tetragonal NiFe (space group #99)
functional: DFT-PBEsol
theoretical band gap: 0.00 eV

monoclinic TiTa<sub>2</sub>W<sub>3</sub> (space group #10), +2.4% biaxial strain in the (100) plane
functional: DFT (LDA)
density of states within about 0.2 eV of the Fermi level: 1.057 states/eV per atom

tetragonal LiKBr<sub>2</sub> (space group #123), on the lattice of LiTlBr2
functional: DFT-PBE
mean distance to the nearest neighbour: 3.282 Å
mean distance from the K site to its first shell of neighbours: 3.576 Å

Nb2WMoS8 (space group Pmm2)
functional: r2SCAN+D3(BJ)
energy of formation: -1.15 eV per atom

monoclinic Bi<sub>4</sub>PO<sub>4</sub>Br (space group #12)
functional: DFT-PBEsol
lowest optical phonon at the zone centre (negative if imaginary): 36.12 cm⁻¹

tetragonal K<sub>3</sub>ZnH<sub>5</sub> (space group #140), +1.5% biaxial strain in the (001) plane, other dimensions held
functional: HSE06@PBE
theoretical smallest direct gap: 4.843 eV

SnSeS (space group P-3m1)
functional: PBE+D3(BJ)
volume: 22.7 Å³ per atom

trigonal VHfTaS<sub>6</sub> (space group #156)
functional: PBE+D3(BJ)
energy of formation: -1.22 eV per atom

orthorhombic InGaAlP<sub>3</sub> (space group #44), +1.5% biaxial strain in the (001) plane
functional: DFT-PBE
lattice constant a: 4.050 Å
lattice constant b: 4.056 Å
lattice constant c: 16.75 Å
density: 3.674 g/cm³
mean distance to the nearest neighbour: 2.435 Å
shortest distance from Al to its first shell of neighbours: 2.405 Å

trigonal NbW<sub>3</sub>Se<sub>4</sub>Te<sub>4</sub> (space group #156)
functional: r2SCAN+rVV10
density: 8.663 g/cm³
mean distance to the nearest neighbour: 2.617 Å
lattice constant a: 3.455 Å
lattice constant c: 27.27 Å
mean distance from the Nb site to its 6 nearest neighbours: 2.678 Å

rhombohedral RuCo<sub>3</sub>Si<sub>4</sub> (space group #146), +1% biaxial strain in the (0001) plane
functional: DFT-PBEsol
lattice constant a: 6.382 Å
lattice constant c: 7.733 Å
density: 7.127 g/cm³
mean distance to the nearest neighbour: 2.307 Å
shortest distance from Ru to its first shell of neighbours: 2.353 Å
longest distance from Ru to its first shell of neighbours: 2.799 Å

PtSb2 (space group P31m), on the lattice of PtBi2
functional: DFT (r2SCAN)
density of states within about 0.4 eV of the Fermi level: 0.410 states/eV per atom

cubic MgPt (space group #198)
functional: WC
density of states within about 0.2 eV of the Fermi level: 0.403 states/eV per atom

trigonal GeBi<sub>2</sub>Sb<sub>2</sub>Te<sub>7</sub> (space group #164), -3% uniaxial strain along [11-20]
functional: rev-vdW-DF2
mean transverse strain: 0.941 %

Cu4Br3Cl (space group Pm-3m)
functional: GFN1-xTB (tight binding)
shear modulus (Hill average): 23.01 GPa
Young's modulus (Hill average): 62.27 GPa
elastic constant C11: 112.8 GPa
elastic constant C12: 49.62 GPa
elastic constant C44: 18.57 GPa

rhombohedral CdZn<sub>4</sub>S<sub>5</sub> (space group #160)
functional: Stillinger-Weber (force field)
bulk modulus: 79 GPa

Pb2CaCl6 (space group I4/mmm)
functional: DFT-PBE
theoretical smallest direct gap: 2.599 eV

beta-FeB<sub>4</sub>O<sub>7</sub>
functional: PBE+U
volume: 7.9 Å³ per atom

tetragonal KLaTi<sub>2</sub>O<sub>6</sub> (space group #121), +3% biaxial strain in the (001) plane
functional: PET-OMat-S (machine-learned potential)
volume: 12.6 Å³ per atom

monoclinic Na<sub>2</sub>H<sub>2</sub>OTe (space group #6), -3% uniaxial strain along [010], other dimensions held
functional: DFT-PBEsol
mean distance to the nearest neighbour: 1.655 Å
shortest distance from Na to its first shell of neighbours: 2.294 Å
longest distance from Na to its first shell of neighbours: 2.637 Å

monoclinic YGa<sub>2</sub>AlN<sub>4</sub> (space group #6)
functional: PET-OMAD-S+D3(BJ) (machine-learned potential)
volume: 12.4 Å³ per atom

monoclinic GeSi<sub>13</sub> (space group #8), -3% biaxial strain in the (001) plane
functional: DFT-PBEsol
lattice constant a: 12.39 Å
lattice constant b: 3.741 Å
lattice constant c: 11.80 Å
density: 2.672 g/cm³
mean distance to the nearest neighbour: 2.315 Å
shortest distance from Ge to its first shell of neighbours: 2.351 Å

L1₂-ordered Pt<sub>3</sub>Ag
functional: PBE+rVV10L
mean Fermi velocity: 4.142 10⁵ m/s

GaN
functional: DFT (r2SCAN)
volume: 11.4 Å³ per atom
observed: volume 11.52 Å³/atom (diffraction)

tetragonal TiSi<sub>3</sub>O<sub>8</sub> (space group #115), +2% uniaxial strain along [001]
functional: DFT-PBEsol
volume: 18.8 Å³ per atom

trigonal Ga<sub>4</sub>PAs<sub>2</sub>Sb (space group #156)
functional: optB88-vdW
energy of formation: -0.27 eV per atom

rhombohedral BaTiO<sub>3</sub>, at 4 GPa
functional: GW (G0W0 from PBE)
theoretical smallest direct gap: 4.321 eV
observed: BaTiO3 (tetragonal, P4mm) at ambient pressure: smallest direct gap 3.05 eV (single crystal, 298 K, from k^2 extrapolation, optical absorption edge)

tetragonal KLaHf<sub>2</sub>S<sub>6</sub> (space group #123)
functional: DFT-PBE
theoretical band gap: 0.43 eV

CaAgAs (space group P-62m), +1.6% biaxial strain in the (0001) plane
functional: PBE+D3(BJ)
energy relative to the unstrained cell: 4.222 meV/atom
mean in-plane stress, positive in tension: 1.972 GPa

delafossite ScCuO<sub>2</sub> (space group #166)
functional: r2SCAN+D3(BJ)
remark: without LO-TO splitting
top optical phonon: 709 cm⁻¹

orthorhombic PrNiGa (space group #62)
functional: DFT-PBE
lattice constant a: 7.387 Å
lattice constant b: 4.566 Å
lattice constant c: 6.950 Å

Cs3KAg2Sb2 (space group Pm), -3% biaxial strain in the (001) plane
functional: DFT-PBE
energy relative to the unstrained cell: 2.788 meV/atom
mean in-plane stress, positive in tension: -0.347 GPa